- NaGaBr3 in C2/m: DFT-r2SCAN calculated density 3.231 g/cm^3, nearest-neighbor distance averaged over all atoms 2.504 Å, a 12.98 Å, b 7.608 Å, unit-cell edge length c 7.363 Å, cell angle beta (conventional cell) 109.9 deg
- K2SnSe3 in P-1, -1.5% biaxial strain in the (001) plane, other dimensions held: DFT-r2SCAN lowest zone-centre optic mode frequency (negative when imaginary) 36.45 cm-1, mean high-frequency relative permittivity 4.267, orientationally averaged refractive index in the long-wavelength limit 2.066
- Sn4ZnPbS2Te4 in Cm: DFT-HSE06 computed lowest direct band-gap energy E_dir 0.980 eV
- Ca4Zn4Si3Ge in Imm2: HSEsol computed band gap E_g 0.00 eV
- Mo in Im-3m, +1.6% biaxial strain in the (110) plane: r²SCAN+D3(BJ) density of electronic states g(E) within roughly 0.2 eV on either side of the Fermi level 0.573 states/eV per atom, average band velocity magnitude at E_F 8.194 10⁵ m/s, directionally averaged bare plasma frequency 8.624 eV, ρ_0λ averaged over transport directions 6.237 10⁻¹⁶ Ω m², total energy per atom referenced to zero strain 11.29 meV per atom, direction-averaged in-plane stress σ_ip (positive for tension) 7.067 GPa [measured: Mo (Im-3m): product of resistivity and mean free path 6.2 10⁻¹⁶ Ω m² (film, 295 K, by Fuchs' model, Fuchs-Sondheimer fit of resistivity against thickness); unstrained Mo (Im-3m): plasma energy 5.78 eV (from infrared Drude fit, optical)]
- BSiPN4 in R3: DFT-HSE06 atomic volume 11.6 Å³/atom
- ZrIn2Si in I4/mmm: WC computed band gap E_g 0.00 eV
- Hf3TiSe8 in C2/m: DFT-PBEsol lowest zone-centre optic mode frequency (negative when imaginary) 48.26 cm-1
- MgSi5 in P-6m2: DFT-HSE06 atomic volume 15.3 Å³/atom
- Cu2Co2PtNi in P4/mmm, +0.5% biaxial strain in the (001) plane: EAM (force field) atomic volume 11.9 Å³/atom
- YScInGaN4 in Pm: PBEsol0 (remark: doubtful: it includes the strain energy of another functional's geometry) enthalpy of mixing ΔH_mix from the Amm2 end members Sc2InGaN4 and Y2InGaN4 13.72 meV per atom
- Ba2SnPbO6 in C2/m, +2% uniaxial strain along [100]: DFT-HSE06 computed band gap E_g 1.28 eV